WTaS3Se (P3m1), Se(Ta)^0 center, 24-atom supercell / PBE+D3(BJ) (remark: doubtful) / density of states N(E) averaged over approximately EF ± 0.4 eV: 0.204 states/eV per atom
KAgSb2S4 (C2) / PBEsol / V/N: 26.0 Å3/atom
SnSi2N4 (Pm) / r2SCAN / V/N: 12.1 Å3/atom
antifluorite Na2Se (Fm-3m), (110) surface, 9.7 Å film / HSE06@PBE / calculated smallest valence-to-conduction band gap at the same k-point: 2.909 eV
Sc3GaN4 (Pm), Sb substituting for N (next to 5 Sc), 1 in 16 / PBE / substitution energy: 5.21 eV
ordered AlP0.25Sb0.5As0.25 (I-4) / PBEsol / formation enthalpy: -0.28 eV per atom
hcp zinc metal (10-10), 9.0-Å-thick slab / LDA (VWN) / calculated VBM–CBM gap: 0.00 eV; vs measured: bulk Zn (P63/mmc): band gap 0 eV (a metal, no gap)
HfSeTe (P3m1), two-dimensional crystal, 1 layer thick / LDA+SOC / work function: 4.98 eV
AgPtCu (P3m1), Au(Pt) center, 25% Au-doped / PBE / density of states N(E) averaged over approximately EF ± 0.4 eV: 0.420 states/eV per atom
half-Heusler CdCuSb, Cd(Cu)^0 center, pure-element reservoirs, 24-atom supercell / PBEsol / energy of formation: 0.70 eV
wurtzite gallium mononitride, C(N) center, 1 of 18 replaced / PBE / a: 3.221 Å / lattice parameter c: 5.270 Å / ⟨dNN⟩ (dopant site, 4-fold coordination): 1.972 Å / ΔV/V (per-atom volumes): 0.852 %
ordered Sb2Se0.5Te2.5 (010) (Cm), 4.2-Å-thick slab / PBE+D3(BJ) (remark: doubtful: it includes the strain energy of another functional's geometry) / surface energy σ: 0.42 J m⁻²
breithauptite (nickel monoantimonide), (10-10) face, 10.2-Å-thick slab / r2SCAN / work function: 4.59 eV
SnMoS4 (C2/m) / PBE+D3(BJ) / avg. interlayer spacing: 5.778 Å
ordered Cd0.5Zn0.5S (11-20) (P3m1), 5.9-Å-thick slab / HSE06+D3(BJ) / ionization energy: 6.76 eV
AlBP2 (Pm), S(P) center (site 2 of 6), 1 of 12 replaced / PBE / a: 6.148 Å / lattice constant b: 3.606 Å / lattice parameter c: 8.818 Å / ⟨dNN⟩ (dopant site, 4-fold coordination): 2.376 Å / ΔV/V (per-atom volumes): 1.097 %
In2GaAs2Sb (Imm2) / PET-OMat-S+D3(BJ) (machine-learned potential) / V/N: 28.6 Å3/atom
ordered Mg0.5Zn0.5Te (11-20) (R3m), 4.4-Å-thick slab / PBEsol / CBM depth below vacuum: 3.07 eV
B2 ruthenium monosilicide (110), 4.1-Å-thick slab / PBEsol / work function: 4.86 eV
CuSnO2 (P4mm) / LDA / density of states N(E) averaged over approximately EF ± 0.2 eV: 0.468 states/eV per atom / average vF: 3.310 10⁵ m/s
Ti3Co2NiSi3 (Amm2) / revTPSS / calculated VBM–CBM gap: 0.00 eV
monoclinic hafnium(IV) oxide, Y(Hf) center, 12.5% Y-doped / PBE / a: 5.248 Å / lattice constant b: 5.233 Å / lattice parameter c: 5.373 Å / ⟨dNN⟩ (dopant site, 7-fold coordination): 2.286 Å / ΔV/V (per-atom volumes): 2.409 %
double perovskite Ba2LiOsO6, Sb(Os) center, 1 of 4 replaced / PET-MAD-S 1.6 (machine-learned potential) / substitution energy: -0.47 eV
ordered HfTe1.5S1.5 (Pm), two-dimensional crystal, thickness of 3 layers / PBE+D3(BJ) / avg. NN distance rNN: 2.561 Å / thickness excluding van der Waals radii: 25.36 Å / avg. interlayer spacing: 9.438 Å
Sr2PbMgNb2O9 (P-3m1) / r²SCAN+rVV10 / formation enthalpy: -2.96 eV per atom
ordered Mg0.25Cd0.75O (Pm-3m) / PET-MAD-S 1.6 (machine-learned potential) (remark: doubtful: the cell and its end members may not have kept one structure) / mixing energy relative to CdO and MgO in the Fm-3m structure: 90.68 meV/atom
ordered AlTe0.5Se0.5, two-dimensional crystal / r2SCAN / average electron effective mass: 0.43 m0
germanium disulphide (P42/nmc), two-dimensional crystal, thickness of 4 layers / PBE+D3(BJ) / cleavage energy Ecl: 0.32 J m⁻²
ordered GaSe0.75S0.25 (P3m1), Pb(Ga) center (site 3 of 4), 6.25% Pb-doped / PBE+D3(BJ) (remark: doubtful: the moment doesn't fit the electron count, so bands are partly filled on this k-mesh) / calculated energy of the lowest unoccupied state relative to the highest occupied state: 0.000 eV
YScInN3 (P3m1), Zr(Y) center, 1 of 4 replaced / PBEsol / a: 3.297 Å / lattice parameter c: 7.942 Å / ⟨dNN⟩ (dopant site, 6-fold coordination): 2.274 Å / ΔV/V (per-atom volumes): -1.597 %
ordered Ga0.4Al0.6Sb (11-20) (Cm), 8.7-Å-thick slab / vdW-DF-cx / CBM depth below vacuum: 4.13 eV
SnPb3Se2Te2 (I4/mmm) / LDA / V/N: 29.4 Å3/atom